Simulation summary

Crystal, Symmetry, Case, Method, Remark, Calculated energy band gap [eV], experiment
VTaO5, Pm, at 3 GPa, HSE06, -, 2.23, -
Sn2TiHfO8, I-42m, -, HSEsol, -, 3.75, -
Al12CuIr3, Pmm2, at 10 GPa, r2SCAN+rVV10, -, 0.00, -
LiGaSe2, Pna21, -, HSE06@PBE, -, 3.10, band gap = 3.57 eV
cubic CsPbBr3, Pm-3m, +1.8% shear strain between [110] and [001], HSE06@PBE, -, 1.92, -
GaIn3Te2Se2, P3m1, "ε_[1-100] = -4.5%, uniaxial", LDA, -, 0.18, -
Ge2SiN4, P21/m, "(010) plane strained biaxially by -2.4%, remaining dimensions unchanged", PBE0@PBE, -, 5.21, -
zinc-blende ZnS, -, -, HSE06, -, 3.48, "band gap = 3.54 eV (β, 300 K)"
SrPbPI, Pmm2, -, PBE+D3(BJ), doubtful: the gap is so narrow that the bands may be crossed or inverted, 0.13, -
Zr2SnHfO6Te2, Fmm2, -, r2SCAN, -, 0.00, -
NiCoRu2Si8, Cm, "ε = -3% along [001], all other strain components zero", PBEsol, -, 0.00, -
WSSe, R3m, -, r2SCAN+rVV10, -, 1.10, "WSSe (R3m): optical gap = 1.84 eV (film, 1 layer, photoluminescence band centre)"
Ca3AsBr3, Pm-3m, in the Ca3AsCl3 lattice, PBE0@PBE, -, 3.06, -
Li2NbBiO6, R3, -1% uniaxial strain along [0001], HSE06@PBE, -, 3.02, -
ordered Hf0.5Zr0.5O2, I41/a, -, PBE, -, 4.29, -
MgS, P63mc, -, PBE, -, 3.37, -
CaWO4 (calcium tungsten oxide), I41/a, (001) plane strained biaxially by -3%, PBE, -, 4.04, -
AlGa4In2P7, Imm2, -, r2SCAN, -, 1.64, -
Sc2GeHfO7, Cm, -, mBJ, -, 5.71, -
ordered MgS0.5Se0.5, P4/mmm, "ε_[110] = +0.75%, uniaxial", HSE06@PBE, -, 3.11, -
Au3In4Sn2, P-3m1, -, SCAN, -, 0.00, -
ordered PbSe0.2Te0.8, I4/mmm, -, HSE06, -, 0.94, -
Ir3PtGeSi3, Pm, -, r2SCAN, -, 0.00, -
LaVO2S, P4/mmm, at 4 GPa, r2SCAN, -, 0.00, -
ordered In0.5Al0.5N, P3m1, -, HSE06@PBE, -, 1.25, "In0.5Al0.5N (alloy, wurtzite, P63mc): optical gap = 2.56 eV (film, sputtered on sapphire, degenerate n-type 10^20-10^21 cm-3, Burstein-Moss shifted)"
ordered Ge0.5Si0.5O2, Cmmm, "ε_[100] = -0.75%, uniaxial", PBE0@PBE, -, 5.85, -
NbW7, P-4m2, -, PBEsol, -, 0.00, -
α-quartz silicon dioxide, -, "ε_[0001] = -1.2%, uniaxial", HSE06@PBE, -, 7.69, "unstrained SiO2 (quartz, P3121): band gap = 9.0 eV (approximate)"
Zn2CdO3, I-4m2, -, mBJ, -, 1.83, -
CdMnTe2, Pmmm, -, PBEsol, -, 0.00, "CdMnTe2 (alloy, F-43m): band gap = 2.1 eV (293 K, optical absorption edge)"
LaAu2Si2, I4/mmm, -1.5% biaxial strain in the (001) plane, MS2, -, 0.00, -
ErHgSn, F-43m, -, r2SCAN, -, 0.00, -